At the r2SCAN level, Zr4Pt4Ga2SbTe (space group I-4) (no spin) shows a formation energy of -1.03 eV per atom.
At the r2SCAN level, RuFe<sub>4</sub>Si<sub>5</sub> (space group P4/mmm) shows a formation energy of -0.31 eV per atom.
According to r2SCAN, Cu<sub>3</sub>PS<sub>4</sub> (space group P-43m) has a formation energy of -0.33 eV per atom.
According to r2SCAN+rVV10, rock-salt ThN (space group Fm-3m) has a formation energy of -1.80 eV per atom. Experiment gives ThN (Fm-3m) a formation enthalpy of -391.2 kJ/mol (298.15 K, National Bureau of Standards selected value).
At the r2SCAN level, MgPd2In (space group Fm-3m) shows a formation energy of -0.70 eV per atom.
According to r2SCAN, BaSi<sub>2</sub>O<sub>5</sub> (space group Pmn2<sub>1</sub>) has a formation energy of -3.17 eV per atom. In experiments on BaSi2O5 (Pnma), the formation enthalpy is -609 kcal/mol, or -3.301 eV/atom (298 K).
At the r2SCAN level, PbHF<sub>13</sub>As<sub>2</sub> (space group P2<sub>1</sub>/c) shows a formation energy of -2.29 eV per atom.
At the r2SCAN+U level, CrHg<sub>2</sub>O<sub>5</sub> (space group C2/m) shows a formation energy of -1.06 eV per atom.
At the vdW-DF-cx level, YTeCl (space group Pmmn) shows a formation energy of -1.86 eV per atom.
According to r2SCAN, NiLaBC (space group P4/nmm) has a formation energy of -0.40 eV per atom.
At the r2SCAN level, AlB2-type VB<sub>2</sub> (space group P6/mmm) shows a formation energy of -0.77 eV per atom. Experimentally, it has a formation enthalpy of -203.8 kJ/mol (hexagonal, 298 K).
According to PBE, AlZn<sub>2</sub>Zr (space group Fm-3m) has a formation energy of -0.10 eV per atom.